Compound	Space group	Case	Theory	Result	lab value
ordered Cd0.25Zn0.75S	No. 215	temperature: 300, carriers: holes, doping: 19	DFT (r2SCAN)	bandgap calculated with spin–orbit coupling (SOC) 2.28 eV	Cd0.25Zn0.75S (alloy, P63mc): band gap = 3.2 eV (film, optical absorption)
ZnBeTe2	No. 115	gap: HSE06, wavelength: 589, thickness: 500	HSE06 (with r2SCAN's spin-orbit coupling added)	bandgap calculated with spin–orbit coupling (SOC) 2.23 eV; calculated difference between the minimum direct and fundamental band gaps including spin–orbit coupling 0.27 eV	-
ordered ZnTe0.125S0.875	No. 216	-	hybrid DFT (HSE06)	bandgap calculated with spin–orbit coupling (SOC) 2.30 eV; density 4.32 g/cm^3; E_compound − E_competing phases 37 meV/atom	-
TiSn7O16	No. 71	-	hybrid DFT (HSE06)	bandgap calculated with spin–orbit coupling (SOC) 3.39 eV	-
BaSr3Ti4O12	P4/mmm	-	hybrid DFT (HSE06)	bandgap calculated with spin–orbit coupling (SOC) 3.30 eV; density 5.42 g/cm^3; E_compound − E_competing phases 4 meV/atom	Ba0.25Sr0.75TiO3 (alloy, Pm-3m): band gap = 3.4 eV (film, UV-vis spectrophotometry)
AgBe2AlTe4	No. 121	temperature: 900, carriers: electrons, doping: 19	r2SCAN's bands with HSE06+D3's correction to the gap (with spin-orbit coupling)	bandgap calculated with spin–orbit coupling (SOC) 2.10 eV	-
TiSn9O20	No. 12	-	hybrid DFT (HSE06)	bandgap calculated with spin–orbit coupling (SOC) 3.35 eV	-
Ga2SiTe	No. 122	temperature: 300, carriers: electrons, doping: 19	r2SCAN's bands with HSE06's correction to the gap (with spin-orbit coupling)	bandgap calculated with spin–orbit coupling (SOC) 1.28 eV	-
Mg14CdZnO16	No. 123	-	hybrid DFT (HSE06)	bandgap calculated with spin–orbit coupling (SOC) 4.55 eV; density 4.18 g/cm^3; E_compound − E_competing phases 38 meV/atom	-
CdSiP2	No. 122	temperature: 600, carriers: holes, doping: 19	r2SCAN's bands with HSE06's correction to the gap (with spin-orbit coupling)	bandgap calculated with spin–orbit coupling (SOC) 1.97 eV	CdSiP2 (chalcopyrite, I-42d): band gap = 2.2 eV (298 K)
chalcopyrite CuGaTe2	No. 122	temperature: 600, carriers: electrons, doping: 19	r2SCAN's bands with HSE06's correction to the gap (with spin-orbit coupling)	bandgap calculated with spin–orbit coupling (SOC) 1.15 eV	CuGaTe2 (chalcopyrite, I-42d): band gap = 1.23 eV
Rb2WO4	C2/m	temperature: 900, carriers: electrons, doping: 19	r2SCAN's bands with HSE06's correction to the gap (with spin-orbit coupling)	bandgap calculated with spin–orbit coupling (SOC) 6.17 eV	-